MgTe (space group Fm-3m), -2% uniaxial strain along [111] by GW (G₀W₀@PBEsol) => calculated smallest direct gap 3.120 eV [experiment: unstrained MgTe (F-43m): band gap = 3.5 eV (quoted in the Experimental column of Table 1)]